First-principles data

CaPbSn₂Cl₈ in #2; r²SCAN+rVV10 shifted to the HSE06 gap; refractive index extrapolated to infinite wavelength 2.00; ion-clamped dielectric constant 3.98; index of refraction n for 589 nm light 2.07; Δn (long-wavelength limit) 0.067; birefringence (λ = 589 nm) 0.074; Vd 18
CsHgInF₆ in #74; r²SCAN shifted to the HSE06 gap; refractive index extrapolated to infinite wavelength 1.52; ion-clamped dielectric constant 2.30; index of refraction n for 589 nm light 1.53; Δn (long-wavelength limit) 0.011; birefringence (λ = 589 nm) 0.013; Vd 51
C₂₂H₁₆Cl₄CuS₁₈ in #2; r²SCAN+rVV10 shifted to the HSE06 gap; refractive index extrapolated to infinite wavelength 2.59; ion-clamped dielectric constant 6.72; index of refraction n for 589 nm light 2.04; Δn (long-wavelength limit) 0.594; birefringence (λ = 589 nm) 1.260; photon energy at which the direct absorption coefficient reaches 1 μm⁻¹ 0.83 eV
MnFe3O5 in Cmcm; r²SCAN+U shifted to the HSE06 gap; refractive index extrapolated to infinite wavelength 2.44; ion-clamped dielectric constant 5.94; index of refraction n for 589 nm light 2.42; Δn (long-wavelength limit) 0.177; birefringence (λ = 589 nm) 0.417; photon energy at which the direct absorption coefficient reaches 1 μm⁻¹ 1.85 eV
BiIn₂GaS₆ in #15; r²SCAN shifted to the HSE06 gap with spin–orbit coupling; refractive index extrapolated to infinite wavelength 2.70; ion-clamped dielectric constant 7.28; index of refraction n for 589 nm light 3.25; Δn (long-wavelength limit) 0.135; birefringence (λ = 589 nm) 0.417; photon energy at which the direct absorption coefficient reaches 1 μm⁻¹ 2.08 eV
Li₆Co₂O₇ in #2; r²SCAN+U shifted to the HSE06 gap; refractive index extrapolated to infinite wavelength 2.38; ion-clamped dielectric constant 5.66; index of refraction n for 589 nm light 2.70; Δn (long-wavelength limit) 0.216; birefringence (λ = 589 nm) 0.467; photon energy at which the direct absorption coefficient reaches 1 μm⁻¹ 2.49 eV
BaCaZnSe3 in Cmcm; r²SCAN+rVV10 shifted to the HSE06 gap; refractive index extrapolated to infinite wavelength 2.35; ion-clamped dielectric constant 5.52; index of refraction n for 589 nm light 2.48; Δn (long-wavelength limit) 0.021; birefringence (λ = 589 nm) 0.026; Vd 13
Mg₂Ga₂Se₄S in #164; r²SCAN+rVV10 shifted to the HSE06 gap; refractive index extrapolated to infinite wavelength 2.47; ion-clamped dielectric constant 6.11; index of refraction n for 589 nm light 2.63; Δn (long-wavelength limit) 0.113; birefringence (λ = 589 nm) 0.170; photon energy at which the direct absorption coefficient reaches 1 μm⁻¹ 2.48 eV
KCaBeCl₅ in #15; r²SCAN+rVV10 shifted to the HSE06 gap; refractive index extrapolated to infinite wavelength 1.63; ion-clamped dielectric constant 2.66; index of refraction n for 589 nm light 1.65; Δn (long-wavelength limit) 0.014; birefringence (λ = 589 nm) 0.014; Vd 50
Na₄PuO₄ in #12; r²SCAN shifted to the HSE06 gap; refractive index extrapolated to infinite wavelength 1.78; ion-clamped dielectric constant 3.16; index of refraction n for 589 nm light 1.84; Δn (long-wavelength limit) 0.157; birefringence (λ = 589 nm) 0.209; photon energy at which the direct absorption coefficient reaches 1 μm⁻¹ 2.65 eV
TmScO₂Te in #11; r²SCAN shifted to the HSE06 gap; refractive index extrapolated to infinite wavelength 2.44; ion-clamped dielectric constant 5.96; index of refraction n for 589 nm light 2.59; Δn (long-wavelength limit) 0.155; birefringence (λ = 589 nm) 0.203; photon energy at which the direct absorption coefficient reaches 1 μm⁻¹ 3.21 eV
Rb₂PbCe₂S₆ in #12; r²SCAN+rVV10 shifted to the HSE06 gap; refractive index extrapolated to infinite wavelength 2.36; ion-clamped dielectric constant 5.59; index of refraction n for 589 nm light 2.75; Δn (long-wavelength limit) 0.310; birefringence (λ = 589 nm) 0.649; photon energy at which the direct absorption coefficient reaches 1 μm⁻¹ 2.07 eV
UO₃ in #141; r²SCAN shifted to the HSE06 gap with spin–orbit coupling; refractive index extrapolated to infinite wavelength 2.05; ion-clamped dielectric constant 4.20; index of refraction n for 589 nm light 2.12; Δn (long-wavelength limit) 0.000; birefringence (λ = 589 nm) 0.005; Vd 20
RaHgBr₄ in #141; r²SCAN+rVV10 shifted to the HSE06 gap; refractive index extrapolated to infinite wavelength 1.83; ion-clamped dielectric constant 3.34; index of refraction n for 589 nm light 1.90; Δn (long-wavelength limit) 0.103; birefringence (λ = 589 nm) 0.124; Vd 15
Ba₂SbAt in #166; r²SCAN+rVV10 shifted to the HSE06 gap; refractive index extrapolated to infinite wavelength 2.52; ion-clamped dielectric constant 6.37; index of refraction n for 589 nm light 2.99; Δn (long-wavelength limit) 0.028; birefringence (λ = 589 nm) 0.089; photon energy at which the direct absorption coefficient reaches 1 μm⁻¹ 1.67 eV
PtSe₂ in #61; r²SCAN+rVV10 shifted to the HSE06 gap; refractive index extrapolated to infinite wavelength 3.21; ion-clamped dielectric constant 10.3; index of refraction n for 589 nm light 3.86; Δn (long-wavelength limit) 0.719; birefringence (λ = 589 nm) 0.941; photon energy at which the direct absorption coefficient reaches 1 μm⁻¹ 2.11 eV
CaPmCuSe₃ in #11; r²SCAN+rVV10 shifted to the HSE06 gap; refractive index extrapolated to infinite wavelength 2.61; ion-clamped dielectric constant 6.83; index of refraction n for 589 nm light 2.87; Δn (long-wavelength limit) 0.078; birefringence (λ = 589 nm) 0.120; photon energy at which the direct absorption coefficient reaches 1 μm⁻¹ 2.03 eV
ordered GeSe₀.₈₇₅S₀.₁₂₅ in #2; r²SCAN+rVV10 shifted to the HSE06 gap; refractive index extrapolated to infinite wavelength 3.48; ion-clamped dielectric constant 12.1; index of refraction n for 589 nm light 4.44; Δn (long-wavelength limit) 0.069; birefringence (λ = 589 nm) 0.412; photon energy at which the direct absorption coefficient reaches 1 μm⁻¹ 1.92 eV
KBiMgS₃ in #11; r²SCAN shifted to the HSE06 gap with spin–orbit coupling; refractive index extrapolated to infinite wavelength 2.42; ion-clamped dielectric constant 5.86; index of refraction n for 589 nm light 2.77; Δn (long-wavelength limit) 0.332; birefringence (λ = 589 nm) 0.625; photon energy at which the direct absorption coefficient reaches 1 μm⁻¹ 2.31 eV
GeS in #186; r²SCAN+rVV10 shifted to the HSE06 gap; refractive index extrapolated to infinite wavelength 2.83; ion-clamped dielectric constant 7.98; index of refraction n for 589 nm light 3.13; Δn (long-wavelength limit) 0.168; birefringence (λ = 589 nm) 0.088; photon energy at which the direct absorption coefficient reaches 1 μm⁻¹ 2.49 eV; vs measured: GeS (Pnma): refractive index = 3.267 (at 589 nm), electronic permittivity = 14.8 (along c)
LaInMo₂O₈ in #164; r²SCAN+U shifted to the HSE06 gap; refractive index extrapolated to infinite wavelength 1.92; ion-clamped dielectric constant 3.69; index of refraction n for 589 nm light 1.98; Δn (long-wavelength limit) 0.031; birefringence (λ = 589 nm) 0.023; Vd 21
Na₂LiAuSe₂ in #72; r²SCAN shifted to the HSE06 gap; refractive index extrapolated to infinite wavelength 2.18; ion-clamped dielectric constant 4.75; index of refraction n for 589 nm light 2.30; Δn (long-wavelength limit) 0.190; birefringence (λ = 589 nm) 0.220; Vd 13
C₁₈H₂₆CuN₄O₄S₂ in #2; r²SCAN+rVV10 shifted to the HSE06 gap; refractive index extrapolated to infinite wavelength 1.70; ion-clamped dielectric constant 2.90; index of refraction n for 589 nm light 1.73; Δn (long-wavelength limit) 0.182; birefringence (λ = 589 nm) 0.201; Vd 37
RbLi₂PuCl₆ in #148; r²SCAN+rVV10 shifted to the HSE06 gap; refractive index extrapolated to infinite wavelength 1.58; ion-clamped dielectric constant 2.48; index of refraction n for 589 nm light 1.59; Δn (long-wavelength limit) 0.023; birefringence (λ = 589 nm) 0.025; Vd 55
GaPTeSe₃ in #1; r²SCAN+rVV10 shifted to the HSE06 gap; refractive index extrapolated to infinite wavelength 2.77; ion-clamped dielectric constant 7.65; index of refraction n for 589 nm light 3.12; Δn (long-wavelength limit) 0.132; birefringence (λ = 589 nm) 0.188; photon energy at which the direct absorption coefficient reaches 1 μm⁻¹ 2.36 eV
Ba₃Ir(CN)₃ in #176; r²SCAN shifted to the HSE06 gap; refractive index extrapolated to infinite wavelength 2.50; ion-clamped dielectric constant 6.24; index of refraction n for 589 nm light 3.06; Δn (long-wavelength limit) 0.440; birefringence (λ = 589 nm) 0.708; photon energy at which the direct absorption coefficient reaches 1 μm⁻¹ 2.13 eV
Li₂WO₄-IV; r²SCAN shifted to the HSE06 gap; refractive index extrapolated to infinite wavelength 2.02; ion-clamped dielectric constant 4.08; index of refraction n for 589 nm light 2.07; Δn (long-wavelength limit) 0.134; birefringence (λ = 589 nm) 0.146; Vd 30; vs measured: Li2WO4 (R-3): refractive index = 1.658 (powder, at 589 nm, in the basal plane, grain immersion)
RbGd(SO₄)₂ in #13; r²SCAN shifted to the HSE06 gap; refractive index extrapolated to infinite wavelength 1.57; ion-clamped dielectric constant 2.47; index of refraction n for 589 nm light 1.58; Δn (long-wavelength limit) 0.036; birefringence (λ = 589 nm) 0.037; Vd 96
Li7Ba2CuN4 in Imm2; r²SCAN shifted to the HSE06 gap; refractive index extrapolated to infinite wavelength 2.52; ion-clamped dielectric constant 6.35; index of refraction n for 589 nm light 2.69; Δn (long-wavelength limit) 0.341; birefringence (λ = 589 nm) 0.484; photon energy at which the direct absorption coefficient reaches 1 μm⁻¹ 1.40 eV
Li₃Mg₂WO₆ in #12; r²SCAN+U shifted to the HSE06 gap; refractive index extrapolated to infinite wavelength 1.97; ion-clamped dielectric constant 3.88; index of refraction n for 589 nm light 1.98; Δn (long-wavelength limit) 0.114; birefringence (λ = 589 nm) 0.431; photon energy at which the direct absorption coefficient reaches 1 μm⁻¹ 1.87 eV
Ba₂CoTeO₆ in #12; r²SCAN+U shifted to the HSE06 gap; refractive index extrapolated to infinite wavelength 1.98; ion-clamped dielectric constant 3.92; index of refraction n for 589 nm light 2.02; Δn (long-wavelength limit) 0.010; birefringence (λ = 589 nm) 0.010; Vd 33
BaCu(CO₃)₂ in #2; r²SCAN shifted to the HSE06 gap; refractive index extrapolated to infinite wavelength 1.69; ion-clamped dielectric constant 2.84; index of refraction n for 589 nm light 1.71; Δn (long-wavelength limit) 0.221; birefringence (λ = 589 nm) 0.246; Vd 36